First-principles data

- triclinic C12H11Cl3CoN6 (space group P-1, no. 2): LDA net spin moment 0.09 Bohr magnetons per atom
- orthorhombic Co3Ni7 (space group Amm2, no. 38), uniaxial [100] strain of +2%, laterally clamped: rMS-RPBEl net spin moment 1.02 Bohr magnetons per atom
- rhombohedral F6GeK2Mn (space group R-3, no. 148), ↑↑↓ spin order: r2SCAN50 net spin moment 0.17 Bohr magnetons per atom
- Mn4PdAl5 (space group P4/mmm): LDA net spin moment 0.83 Bohr magnetons per atom
- URhAl (space group P-62m), +2.25% uniaxial strain along [0001], other dimensions held: HSE06 net spin moment 0.76 Bohr magnetons per atom; vs lab value: URhAl (P-62m): net moment 0.35 μB/atom (at 2 K, by magnetometry, on a single crystal)
- AlB2-type CrB2 (space group P6/mmm), +0.5% uniaxial strain along [0001]: LAK net spin moment 0.00 Bohr magnetons per atom
- Mn2ZnGa (space group I4/mmm): HISS net spin moment 0.00 Bohr magnetons per atom
- cubic Co5Ti (space group F-43m, no. 216): LAK (remark: doubtful) net spin moment 1.36 Bohr magnetons per atom
- tetragonal GeLi2MnSe4 (space group I-42m, no. 121), ↑↑↓ spin order: r2SCAN50 net spin moment 0.21 Bohr magnetons per atom
- orthorhombic AsBMnO (space group Pmc21, no. 26), under 6 GPa pressure: rMS-RPBEl net spin moment 0.00 Bohr magnetons per atom
- Nd2MnReSn2 (space group P-4m2): GGA-PBEsol net spin moment 1.59 Bohr magnetons per atom
- Cr2InTaO6 (space group R3): GGA-PBEsol net spin moment 0.20 Bohr magnetons per atom
- CeZnIn (space group P63/mmc), +1.5% biaxial strain in the (11-20) plane: r²SCAN (remark: doubtful: it relaxed to a cell whose proportions differ from the given one's by over 8%) net spin moment 0.40 Bohr magnetons per atom
- tetragonal Co2CrNPd (space group P4/mmm, no. 123), uniaxially strained by +0.8% along [001]: r²SCAN net spin moment 1.29 Bohr magnetons per atom
- tetragonal Ca3CePd4 (space group P4/mmm, no. 123): SOGGA net spin moment 0.06 Bohr magnetons per atom
- Fe10SnPb (space group C2/m): WC net spin moment 1.95 Bohr magnetons per atom
- Gd3S2F4 (space group I4/mmm): HSE06 net spin moment 2.34 Bohr magnetons per atom
- Fe6NiPtN2 (space group I4/mmm): r²SCAN net spin moment 1.76 Bohr magnetons per atom
- monoclinic CrPd2Te4 (space group C2/m, no. 12), 90° spiral magnetic order: HSE06 (remark: doubtful) net spin moment 0.00 Bohr magnetons per atom
- orthorhombic Cu2FeSe4Si (space group Pmn21, no. 31): TASK (remark: not the ground state) net spin moment 0.50 Bohr magnetons per atom
- VTi2Si2C5 (space group P3m1), +3% biaxial strain in the (11-20) plane, other dimensions held: GGA-PBEsol net spin moment 0.05 Bohr magnetons per atom
- orthorhombic AgCsNpS3 (space group Cmcm, no. 63): r²SCAN net spin moment 0.50 Bohr magnetons per atom
- tetragonal Ca2NiO4 (space group I4/mmm, no. 139), opposite spins on successive (110) layers: GGA-PBEsol net spin moment 0.00 Bohr magnetons per atom
- monoclinic Fe2Pd7Pt3 (space group C2/m, no. 12): PBEsol+SOC net spin moment 0.74 Bohr magnetons per atom